Calculated properties

| compound | symmetry | expt. | method | result |
|---|---|---|---|---|
| LiCoCrO3(PO4) | P1 | - | r2SCAN+U | energy of formation -2.00 eV/atom |
| Zr₃Ti₂Sn₃C | P6₃/mcm, #193 | - | r²SCAN | density 7.25 g/cm³; energy above competing phases -21 meV/atom; cohesive energy 5.61 eV/atom; states at Fermi level 0.64 per eV per atom |
| RbAl2F7 | P4/mmm | - | r²SCAN | calculated band gap 6.82 eV |
| KTlF₄ | P2₁/m, #11 | - | r²SCAN | net moment 0.00 μB/atom |
| LaAg | Pnma, #62 | - | r²SCAN | energy of formation -0.27 eV/atom |
| CrB-type vanadium monoboride | Cmcm, #63 | - | r²SCAN | bulk modulus 288 GPa |
| CdAsO₂Br | P1, #1 | - | HSE06+D3 | energy of formation -1.12 eV/atom |
| La₄Mg₃Al | Im-3m, #229 | - | r²SCAN | density 4.49 g/cm³; energy above competing phases 22 meV/atom; cohesive energy 3.25 eV/atom; states at Fermi level 1.01 per eV per atom |
| Be2H2S3O12 | C2 | - | GGA-PBE | density 2.20 g/cm³; energy above competing phases 27 meV/atom; cohesive energy 4.62 eV/atom |
| γ-Sr₂GeSe₄ | - | band gap = 2.0 eV (optical) | HSE | calculated least direct gap 2.71 eV |
| LaOsIrB₂ | Fdd2, #43 | - | r²SCAN | energy of formation -0.72 eV/atom |
| FeCrF6 | R-3 | - | HSE | volume 12.9 Å³/atom |
| lead bismuth oxyiodide (PbBiO₂I) | Cmcm, #63 | - | HSE | net moment 0.00 μB/atom |
| thallium tungstate (Tl₂WO₄) | Fdd2, #43 | Tl2WO4 (hexagonal): density = 7.854 g/cm³ | GGA-PBE | density 6.90 g/cm³; energy above competing phases 1 meV/atom; cohesive energy 5.22 eV/atom |
| KMn₂F₆ | C2, #5 | - | r²SCAN | volume 14.8 Å³/atom |
| Zn₇Ga₁₁Sn₇P₂₅ | P1, #1 | - | HSE | calculated least direct gap 1.98 eV |
| Cu₇Mn₂O₈ | P-1, #2 | - | r²SCAN | net moment 0.00 μB/atom |
| NaFeP | P4/nmm, #129 | - | r²SCAN | volume 17.1 Å³/atom |
| Na₄SiSe₄ | P-42₁c, #114 | - | r2SCAN+rVV10 | energy of formation -1.12 eV/atom |
| Na4TlI3Br2 | C2/m | - | DD-r2SCANH with spin-orbit coupling | calculated band gap 4.18 eV |
| Ca₁₀O(PO₄)₆ | P-6, #174 | - | r²SCAN | volume 12.9 Å³/atom |
| NaCl-type neptunium monotelluride | - | - | r²SCAN | density 9.63 g/cm³; cohesive energy 4.65 eV/atom; states at Fermi level 0.83 per eV per atom |
| ZrIr4Be | P4/mmm | - | r²SCAN | volume 13.9 Å³/atom |
| LiVO₂F₂ | I4₁md, #109 | - | r2SCAN+rVV10 | volume 10.4 Å³/atom |